Calculated properties

Calculations on tetragonal MnAgIn2Te4 [I-42m] with PET-OMat-S (machine-learned potential) yield an atomic volume of 35.2 Å3/atom.
With SevenNet-0 (machine-learned potential), we obtain for tetragonal Fe7Pt [I4/mmm] a formation energy per atom of -0.09 eV per atom.
With optB88-vdW, we obtain for rhombohedral NiTe2 (nickel ditelluride) [R-3m] an atomic volume of 26.0 Å3/atom. Experimentally, NiTe2 (P-3m1) has a volume of 22.94 Å³/atom (diffraction).
With r²SCAN+D3(BJ), we obtain for trigonal Hf4ZrS9Te [P3m1] (biaxially strained by -0.5% in the (0001) plane) a D(E) averaged from about 0.4 eV below to about 0.4 eV above EF of 0.167 states/eV per atom, an E(ε) − E(0) of 0.663 meV per atom and an average in-plane stress (σxx + σyy)/2 (tensile > 0) of -0.793 GPa.